We ran TPSS on Hg2PBr (R3m) (+3% biaxial strain in the (0001) plane) and found that its calculated band gap is 0.0 eV.
When ordered In0.125Al0.875N (P3m1, #156) (under biaxial strain of +1% in the (10-10) plane) is calculated with GGA-PBEsol, the directionally averaged hole effective mass (harmonic mean) is 0.774 m₀, the E_strained − E_unstrained is 2.472 meV/atom and the mean in-plane stress σ∥ (positive = tensile) is 3.690 GPa.
We ran GGA-PBEsol on BaAg2GeS4 (I-42m) (+2% biaxial strain in the (001) plane) and found that its volume per atom is 23 Å3/atom. When unstrained BaAg2GeS4 (I-42m) is measured, the volume is 23.36 Å³/atom (diffraction).
When Ta3Al5 (Pmmm, #47) ([010], [001] shear strain component = +1.5%) is calculated with r2SCAN meta-GGA, the N(E) within ~0.2 eV of EF is 0.446 states/eV per atom, the E_strained − E_unstrained is 1.151 meV/atom and the shearing stress is 1.518 GPa.
When Ba3SrNb2O9 (P63/mmc, #194) (under biaxial strain of -0.75% in the (0001) plane) is calculated with HSE06@PBE, the calculated band gap is 5.4 eV.
We ran GGA-PBEsol on ordered CdS0.5Se0.5 (P3m1, #156) (at 1.5 GPa) and found that its (V − V0)/V0 is -2.459 %.
We ran AM05 on WTi2VSi4 (Pmm2, #25) and found that its calculated band gap is 0.0 eV.
We ran GGA-PBE on Zr2HfTiO8 (P1) (+0.5% biaxial strain in the (100) plane) and found that its calculated smallest direct gap is 3.047 eV.
We ran GGA-PBE on RuNiAl2 (P4/mmm) (+4.5% shear strain between [100] and [001]) and found that its frequency of the lowest Γ-point optical mode (negative values denote imaginary frequencies) is 154.3 cm^-1.
When Ta4VN5 (I4/m, #87) is calculated with DFT-LDA, the net magnetization is 0.1 μB per atom.
When V3Mn3Ga2N2 (P-4m2, #115) is calculated with GGA-PBEsol (remark: doubtful: it includes the strain energy of another functional's geometry), the formation energy per atom is -0.6 eV atom⁻¹.
We ran r2SCAN meta-GGA on RbAgO (I4/mmm) (started as I-4) and found that its total energy with respect to the I4/mmm structure is 0.00 meV/atom.
We ran GGA-PBEsol on In2GaAlSb4 (Pmm2, #25) and found that its a-axis lattice constant is 4.476 Å, its lattice constant b is 8.954 Å, its lattice constant c is 6.321 Å, its density ρ is 5.332 g/cc, its average nearest-neighbor distance is 2.707 Å and its min. In–1NN distance is 2.800 Å.
We ran r2SCAN meta-GGA on tungstia (WO3) (P4/nmm, #129) (under biaxial strain of -1% in the (100) plane) (remark: doubtful) and found that its directionally averaged hole effective mass (harmonic mean) is 1.615 m₀.
We ran DFT-LDA on titanium monosilicide (TiSi) (Cmmm, #65) (+1.6% strain along the [001] axis, no transverse cell relaxation) and found that its frequency of the lowest Γ-point optical mode (negative values denote imaginary frequencies) is 121.3 cm^-1.
We ran GGA-PBE on B20 nickel monosilicide (P213, #198) (under biaxial strain of +1.6% in the (001) plane, other dimensions fixed) and found that its average nearest-neighbor distance is 2.386 Å, its min. Ni–1NN distance is 2.386 Å and its longest Ni–neighbour distance in the first coordination sphere is 2.491 Å.
We ran GGA-PBE on manganese(IV) oxide (MnO2) (Fm-3m, #225) and found that its N(E) within ~0.2 eV of EF is 0.319 states/eV per atom, its Fermi velocity averaged over the Fermi surface is 3.331 10⁵ m/s, its spin polarization near EF is 99.22 %, its maximum site-projected spin moment is 2.961 μB and its total energy with respect to the Fd-3m structure is 405.0 meV/atom. In experiments on MnO2 (rutile, P42/mnm), the ordered moment is 2.34 μB (for Mn, neutron scattering).
We ran GGA-PBEsol on AuIn2Sn2 (Aea2, #41) (under biaxial strain of +4.5% in the (001) plane) and found that its longest In–neighbour distance in the first coordination sphere is 3.529 Å and its out-of-plane strain ε⊥ for the (001) orientation is -7.475 %.
When CaAs2O6 (P-31m, #162) is calculated with GGA-PBE, the bulk modulus B0 is 116 GPa.
When In3Ga5Se6S2 (P3m1, #156) (under biaxial strain of +1% in the (0001) plane) is calculated with rev-vdW-DF2, the conduction-band effective mass is 0.09 m₀.
When an isolated sheet of bismuth tellurium iodide (BiTeI) is calculated with HSE06@PBE, the calculated band gap is 2.0 eV.
When InGa2N3 (I-4m2, #119) (+2% uniaxial strain parallel to [001]) is calculated with GGA-PBEsol, the frequency of the lowest Γ-point optical mode (negative values denote imaginary frequencies) is 119.4 cm^-1.
We ran HSEsol on ordered Ge0.5Si0.5O2 (P63, #173) and found that its calculated band gap is 6.1 eV.
We ran PBE0@PBE on In7GaTe4Se4 (Pm) (+1% uniaxial strain along [100]) (remark: doubtful: a single step from semilocal orbitals may not be sound here) and found that its calculated smallest direct gap is 1.120 eV.